crystal & symmetry & system & theory & remark & result & observed \\
\hline
HfC & I4/mmm & - & GGA-PBEsol & - & ρλ figure of merit for c-axis transport 28.49 10⁻¹⁶ Ω m² & - \\
Ge7Si & P3m1 & Mn_Si, sublattice concentration 1/4 & SCAN & doubtful: it includes the strain energy of another functional's geometry & ΔE_sub 1.1 eV & - \\
(11-20) Si2GeSn surface & R3m & H-passivated thin film, t = 8.3 Å & HSE & - & electron affinity χ 3.1 eV & - \\
Cd3F2BrCl3 & Fmm2 & - & SevenNet-0 (machine-learned potential) & - & E_f -1.3 eV per atom & - \\
IrCo & P4/mmm & - & PET-OMat-S (machine-learned potential) & - & GH 146.7 GPa; modulus of elasticity (Hill average) 360.4 GPa; VRH Poisson's ratio 0.229; isotropic aggregate VP 5.022 km/s; polycrystalline transverse sound velocity 2.978 km/s; Debye temperature ΘD from the average sound velocity 421.9 K & - \\
(11-20) YLaO3 surface & P3m1 & d_slab = 3.8 Å & GGA-PBE & - & valence band maximum below the vacuum level 4.5 eV & - \\
Si2GeO6 & C222 & - & GGA-PBE & doubtful: the cell and its end members may not have kept one structure & enthalpy of mixing ΔH_mix from the P6222 end members SiO2 and GeO2 4.638 meV per atom & - \\
(110) cubic ZnTe surface & - & d_slab = 15.0 Å & HSE06@PBE & - & electron affinity χ 3.1 eV & ZnTe (F-43m): electron affinity 3.5 eV (300 K) \\
Li3BN2 & P42/mnm & Ge_B, sublattice concentration 1/4 & GGA-PBEsol & doubtful & total magnetization of the cell 0.216 μB; maximum local spin moment 0.052 μB & - \\
CuInPI & R3m & (11-20) surface, 6.2 Å film & HSE06+D4 & - & theoretical Eg^dir 1.544 eV & - \\
AuSn2Sb2 & Aea2 & - & SevenNet-l3i5 (machine-learned potential) & doubtful: the cell is unstable against strain in DFT & GH 5.24 GPa; modulus of elasticity (Hill average) 15.26 GPa & - \\
SnZnCu2S2Se2 & Fmm2 & neutral S_i, 32-atom simulation cell, with respect to the elemental phases & PBE+D3 & doubtful: it includes the strain energy of another functional's geometry & energy of formation 2.0 eV & - \\
MgNa4Te2Cl2 & I4/mmm & - & r²SCAN & - & min. optical phonon freq. at Γ (imag. as negative) 45.80 1/cm & - \\
(010) Al2GaIn2As5 surface & Cm & d_slab = 4.1 Å & PW91 & - & electron affinity χ 3.5 eV & - \\
GaAlP2 & P3m1 & (11-20) surface, 5.8 Å film & LDA & - & electron affinity χ 4.8 eV & - \\
Au & Im-3m & - & GGA-PBE & - & volume 18 Å³/atom & Au (Fm-3m): volume 16.88 Å³/atom (293 K, diffraction) \\
Bi2Sb2Te3Se3 & Pm & - & PBE+D3(BJ) & - & average bond length from Te to its 3 closest atoms 3.052 angstrom; average bond length from Se to its 3 closest atoms 2.912 angstrom & - \\
(100) ZnPbPF surface & P4/nmm & d_slab = 4.0 Å & GGA-PBEsol & - & valence band maximum below the vacuum level 4.5 eV & - \\
MoSnMn2O7 & Cm & neutral V_O (site 1 of 5), supercell size: 33 atoms & LDA & - & total magnetization of the cell 28 μB; maximum local spin moment 4.040 μB & - \\
(100) Al2Ga2InAs5 surface & I-4m2 & d_slab = 8.1 Å & GGA-PBEsol & - & theoretical Eg^dir 1.104 eV & - \\
rutile MgF2 & P42/mnm & (100) surface, 7.0 Å film & HSE06@PBE & - & theoretical band gap 8.6 eV & bulk MgF2 (P42/mnm): optical gap 11.8 eV (single crystal, approximate one-photon absorption edge) \\
ThNa & Cmmm & - & LDA & - & DOS within ~0.4 eV of EF 1.145 states/eV per atom & - \\
(110) BiCoZr surface & F-43m & d_slab = 4.3 Å & GGA-PBEsol & - & electron affinity χ 3.8 eV & - \\
SiO2 & P1 & Ga substituting for Si (site 4 of 4), 1 in 8 & GGA-PBEsol & doubtful: it includes the strain energy of another functional's geometry & ΔE_sub 5.8 eV & - \\